Crystal & Symmetry & System & Theory & Result & measured \\
\hline
Ga3AlAsBi3 & Pmm2, no. 25 & fixed Ga3AlAsSb3 cell & r2SCAN meta-GGA & N(E) within ~0.2 eV of EF 0.015 states/eV per atom & - \\
AcKSe2 & R-3m & -3% biaxial strain in the (0001) plane, other dimensions held & r2SCAN meta-GGA & lowest zone-center optical phonon frequency (negative if imaginary) 95.14 1/cm; ⟨ε∞⟩ 4.624; polarization-averaged long-wavelength refractive index 2.150; ne − no -0.222 & - \\
Rh2O3(II)-type gallium sesquioxide & - & -1% equibiaxial strain in (100) & DFT (PBEsol) & average volume per atom 9.4 Å³/atom & unstrained Ga2O3 (C2/m): volume 10.44 Å³/atom (273 K, diffraction) \\
Ga3PAs2 & P3m1, no. 156 & - & DFT-LDA & theoretical minimum vertical band gap 0.668 eV & - \\